At the r²SCAN+rVV10 level, Co2AlSn2 in P-3m1 shows a density of states within about 0.2 eV of the Fermi energy of 0.325 states/eV per atom.
According to PBEsol, MgMn2HfO6 in R3 has an average volume per atom of 10.6 Å^3/atom.
At the HSEsol level, B20 RuGe in P213 shows a computed energy gap of 0.62 eV. In the lab, RuGe (P213) shows a band gap of 0.15 eV (B20 cubic, ceramic, electrical resistivity).
According to MACE-MPA-0 (machine-learned potential), Zr3NbMg2C2 in P3m1 has a frequency of the lowest Γ-point optical mode (negative values denote imaginary frequencies) of 25.66 cm⁻¹.